| Compound | Space group | Functional | Volume [Å3/atom] | experiment |
|---|---|---|---|---|
| Y2CBr | P63/mmc, No. 194 | DFT-r2SCAN | 20.8 | - |
| Sr3AlO4F | I4/mcm, No. 140 | DFT-r2SCAN | 14.1 | - |
| Nd2Cr9O10 | P-42m, No. 111 | DFT-r2SCAN | 12.6 | - |
| CaMgMn2Si2 | P4mm, No. 99 | DFT-r2SCAN | 18.8 | - |
| ZrNi4Be | P6/mmm | DFT-r2SCAN | 11.9 | - |
| MnBe | Pm-3m, No. 221 | DFT-r2SCAN | 10.1 | - |
| K2MnCl6 (potassium hexachloromanganate(IV)) | Fm-3m, No. 225 | r2SCAN+U | 25.4 | volume 24.92 Å³/atom (diffraction) |
| FeF3 | P6/mmm | r2SCAN+U | 15.6 | FeF3 (R-3c): volume 12.98 Å³/atom (diffraction) |